First-principles data

| Crystal | Space group | Case | experimental value | Functional | Computed band gap [eV] |
|---|---|---|---|---|---|
| AgAuAl2O4 | P-6m2 | +1% uniaxial strain along [0001] | - | ωB97X | 6.35 |
| GeO$_{2}$ | No. 33 | - | GeO2 (rutile, P42/mnm): band gap 4.68 eV (10 K, optical absorption) | DFT-r2SCAN | 4.41 |
| HfSe$_{3}$ | No. 11 | (001) biaxial strain, ε = -0.5% | unstrained HfSe3 (P21/m): band gap 1.02 eV | HSE06+D3(BJ) | 0.48 |
| ZnRh$_{2}$Pd | No. 119 | - | - | DFT-r2SCAN | 0.00 |
| Ag3NbS2Se2 | Cmm2 | - | - | vdW-DF3-opt1 | 1.43 |
| CsNaOsO4 | I-4 | on the lattice of RbNaOsO4 | - | DD-r2SCANH | 4.73 |
| GaZn$_{2}$AgSe$_{4}$ | No. 121 | - | - | DFT-HSE06 | 1.83 |
| Y$_{2}$C | No. 164 | - | Y2C (R-3m): band gap 0 eV (metallic, no gap) | HISS | 0.00 |